Computed values

Sr2ZrTiO6 [I4/m] was studied in DFT (PBEsol), where its cell volume per atom equals 12.7 Å³ per atom.

In the lab, unstrained Ag2O (Pn-3m) shows a volume of 17.98 Å³/atom (diffraction). Within DFT (PBEsol), anti-CdI2-type Ag$_2$O (-1% uniaxial strain along [11-20]) is found to have a cell volume per atom of 13.8 Å³ per atom.

Within DFT (PBEsol), trigonal ordered HgS$_{0.5}$Se$_{0.5}$ [P3m1] (+2.4% biaxial strain in the (0001) plane) is found to have a cell volume per atom of 28.0 Å³ per atom.

Within DFT (PBEsol), trigonal SrCd$_2$As$_2$ [P$\bar{3}$m1] is found to have a cell volume per atom of 25.1 Å³ per atom.

Experimentally, TaVO5 (Pnma) at ambient pressure has a volume of 16.19 Å³/atom (diffraction). monoclinic TaVO$_5$ [Pm] (at 10 GPa) was studied in DFT (PBE), where its cell volume per atom equals 11.6 Å³ per atom.

trigonal MoSiC$_2$ [P3m1] was studied in r2SCAN meta-GGA, where its cell volume per atom equals 11.6 Å³ per atom.

Within r2SCAN meta-GGA, tetragonal SiGe$_5$ [I$\bar{4}$m2] (at 4.5 GPa) is found to have a cell volume per atom of 21.3 Å³ per atom.

Experiment gives Li3P (P63/mmc) a volume of 14.63 Å³/atom (167 K, diffraction). Li3P [P6/mmm] was studied in DFT (PBE), where its cell volume per atom equals 19.7 Å³ per atom.

Within DFT (PBE), HgSnSeTe [Ima2] (at 1.5 GPa) is found to have a cell volume per atom of 27.6 Å³ per atom.

When MgCl2 (P-3m1) is measured, the volume is 22.68 Å³/atom (diffraction). Within r2SCAN+D4, CdI2-type MgCl$_2$ is found to have a cell volume per atom of 22.2 Å³ per atom.

Within MACE-MPA-0+D3(BJ) (machine-learned potential), trigonal ordered InSe$_{0.75}$S$_{0.25}$ [P3m1] (-2% biaxial strain in the (0001) plane) is found to have a cell volume per atom of 28.6 Å³ per atom.

orthorhombic ordered Ge$_{0.125}$Si$_{0.875}$ [Amm2] was studied in DFT (PBEsol), where its cell volume per atom equals 20.4 Å³ per atom.